## β-SeO2 in Pmc21, -0.8% biaxial strain in the (001) plane
r2SCAN+D3(BJ) results
volume: 14 Å3/atom
expt.: unstrained SeO2 (P42/mbc): volume = 14.65 Å³/atom (173 K, diffraction)

## Ti6PdSb2 in P-62m
hybrid DFT (HSE06) results
volume: 18 Å3/atom

## Ag2ZnSn in Cmmm
DFT (r2SCAN) results
volume: 19 Å3/atom

## RbK2H2F in #139
MS1 results
volume: 23 Å3/atom

## KTlPb2Br6 in #146
DFT-LDA results
volume: 35 Å3/atom

## Ta2O5 in Cmmm
DFT (r2SCAN) results
volume: 14 Å3/atom
expt.: Ta2O5 (Pmmm): volume = 12.73 Å³/atom (diffraction)

## Fe2Co in Fd-3m
optB86b-vdW results
volume: 11 Å3/atom

## CaInSI in #160
r2SCAN+rVV10 results
volume: 31 Å3/atom

## KMg4SbBi2 in P4/mmm, +0.8% uniaxial strain along [001]
WC results
volume: 31 Å3/atom

## FrBiBr6 in R-3
DFT (PBEsol) results
volume: 35 Å3/atom

## Pb2CdSnTe4 in #99, ε_biax = -1.6% in the (110) plane
DFT (r2SCAN) results
volume: 32 Å3/atom

## Pt in Fm-3m
PET-OMAD-S (machine-learned potential) results
volume: 15 Å3/atom
expt.: volume = 15.08 Å³/atom (diffraction)

## NbMo2Si6 in #21
DFT (r2SCAN) results
volume: 14 Å3/atom

## GeSiC3 in #166
r2SCAN+rVV10 results
volume: 10 Å3/atom

## RaGa2H6 in #160
PET-MAD-S 1.6+D3(BJ) (machine-learned potential) results
volume: 17 Å3/atom

## TaW2Ru in #216
DFT (r2SCAN) results
volume: 16 Å3/atom

## Ga2AsN in #8
hybrid DFT (HSE06) results
volume: 16 Å3/atom

## Au2Sn in #140
DFT-LDA results
volume: 20 Å3/atom

## Co2RuSi2 in I4/mmm, +2% biaxial strain in the (001) plane
DFT (r2SCAN) results
volume: 12 Å3/atom

## SrNiSi in #129, ε_biax = +0.5% in the (001) plane
DFT (r2SCAN) results
volume: 24 Å3/atom

## CaNiF6 in R-3, +3% uniaxial strain along [1-100]
r2SCAN+rVV10 results
volume: 12 Å3/atom

## In4Sb3Bi in P-43m
MACE-MPA-0 (machine-learned potential) results
volume: 37 Å3/atom

## HgSc2Se2Te2 in #5, ε_biax = +1.5% in the (001) plane
SevenNet-0 (machine-learned potential) results
volume: 35 Å3/atom

## ZrGeO4 in #65, ε_biax = -1.5% in the (010) plane
DFT (PBEsol) results
volume: 11 Å3/atom
expt.: unstrained ZrGeO4 (I41/a): volume = 10.41 Å³/atom (diffraction)